Calculated properties

Within PBE, In3Ga3As2P4 in Cm, monoclinic is found to have a mh* (harmonic average over directions) of 0.118 m_e.

A neutral B monovacancy (V_B) (site 3 of 4) in B12AsP in R3m, rhombohedral (56 atoms per supercell) was studied in HSE06@PBE (remark: doubtful), where its calculated largest spacing between adjacent energy levels near the Fermi level equals 0.916 eV.

The (100) surface of beta-Ga2O3 in C2/m (6.1 Å film) was studied in HSE06@PBE, where its valence band maximum below the vacuum level equals 8.41 eV.

Hf2N2O in Cm, monoclinic was studied in HSE06@PBE, where its calculated energy band gap equals 3.09 eV.

Within HSE06@PBE, a sheet of 1T-SnSe2 in P-3m1 (2 layers) is found to have a CBM depth below vacuum of 5.10 eV. Measurements on SnSe2 (P-3m1) find an electron affinity of 5.18 eV (n-type).

A substitutional Mg impurity at the In site (Mg_In) in Zr2InC in P63/mmc, hexagonal (12.5% Mg-doped, at a (0001) biaxial strain of -3% (ordered structure's axes)) was studied in r2SCAN, where its D(E) averaged from about 0.4 eV below to about 0.4 eV above EF equals 0.393 states/eV per atom.

LiSc2Ga2(100) surface in P4/mbm, tetragonal (film 10.3 angstroms in thickness) was studied in PBE, where its average nearest-neighbor distance ⟨dNN⟩ equals 2.721 Å, its z_max − z_min of the slab's atomic positions equals 8.969 Å and its shortest interatomic distance d_min equals 2.658 Å.

Within r²SCAN+D3(BJ), a two-dimensional crystal of Ga2TeSe in P63mc, hexagonal (3L) is found to have an energy of cleavage of 0.27 J/m2.

The (110) surface of RuCoAl2 in P4/mmm (6.2 Å film) was studied in LDA (VWN), where its D(E) averaged from about 0.2 eV below to about 0.2 eV above EF equals 1.134 states/eV per atom.

Within PBE+D3(BJ), TiSe2 in C2/m is found to have a ρ_calc of 5.555 g cm⁻³, an average nearest-neighbor distance ⟨dNN⟩ of 2.541 Å and a mean Ti–neighbor distance (6 nearest neighbors) of 2.541 Å. Experiment gives TiSe2 (hexagonal, P-3m1) a density of 5.26 g/cm³.

A neutral Nb monovacancy (V_Nb) in Li2TaNbO6 in R3, rhombohedral (40 atoms per supercell) was studied in r2SCAN, where its net spin magnetic moment per cell equals 5 μB and its maximum atom-resolved spin moment equals 0.932 μB.

Mn2CdSi in P4/mmm was studied in PET-OMat-S (machine-learned potential), where its compression modulus equals 115 GPa.

Within PBEsol, the (001) surface of Ta2WSi6 in C222 (19.7 Å film) (remark: doubtful: it includes the strain energy of another functional's geometry) is found to have a surface energy σ of 2.56 J/m2.

VPtSi(110) surface in F-43m, cubic (film 8.2 angstroms in thickness) was studied in RPBE, where its net spin moment equals 0.33 μB/atom.

A two-dimensional crystal of SiP was studied in PBE+D3(BJ) (remark: doubtful: it includes the strain energy of another functional's geometry), where its formation energy from the elements equals -0.08 eV atom⁻¹.

Within PBE+D3(BJ), a neutral Se vacancy (site 2 of 2) in Bi3Te2Se in P3m1 (36-atom cell, from the pure elements) (remark: doubtful) is found to have a formation enthalpy of 2.05 eV.

The (0001) surface of MoPb2 in P6422 (12.6 Å film) was studied in revPBE (remark: doubtful: it includes the strain energy of another functional's geometry), where its surface energy σ equals 0.41 J/m2.

monoclinic HfO2(001) surface in P21/c, monoclinic (film 7.9 angstroms in thickness) was studied in PW91, where its CBM depth below vacuum equals 2.85 eV. In the lab, HfO2 (phase not stated) shows an electron affinity of 2.7 eV.

The (001) surface of SrCuO2 in Cmcm (5.9 Å film) was studied in PBE+D3(BJ), where its calculated energy band gap equals 0.00 eV. In experiments on SrCuO2 (Cmcm), the optical gap is 1.42 eV (roughly, for light polarised along the Cu–O chains, at 300 K, by optical absorption and photoreflectance, on a single crystal).

Within PET-OMat-S (machine-learned potential), Se substituting for Cl in rock-salt CsCl in Fm-3m (1 in 16) is found to have a substitution energy E_sub of 3.12 eV.

The neutral H interstitial (H_i) in TaW2Mo2C5 in P3m1, trigonal (40 atoms per supercell) was studied in PBEsol, where its D(E) averaged from about 0.4 eV below to about 0.4 eV above EF equals 0.265 states/eV per atom.

ScAlN2 in Cm was studied in LDA, where its calculated energy band gap equals 0.42 eV.

Within HSE06, a substitutional Sb impurity at the Si site (Sb_Si) in TiSi2O6 in C222, orthorhombic (25% Sb-doped) is found to have a calculated largest spacing between adjacent energy levels near the Fermi level of 2.643 eV, a calculated ε(lowest unoccupied) − ε(highest occupied) of 1.202 eV and a maximum atom-resolved spin moment of 0.228 μB.

Within PBEsol, CdZn2SeTe2(11-20) surface in P3m1, trigonal (film 8.5 angstroms in thickness) is found to have a valence band maximum below the vacuum level of 5.39 eV.